Computed values

C14 TiCr2 in P63/mmc by r2SCAN+D3 -> lattice constant a 4.833 Å, lattice constant c 7.744 Å [measured: a = 4.932 Å (hexagonal)]
Zr2InC MAX phase in P63/mmc by r2SCAN+D4 -> bulk modulus 129 GPa [measured: bulk modulus 127 GPa (211 MAX phase, hexagonal, powder, high-pressure XRD in DAC)]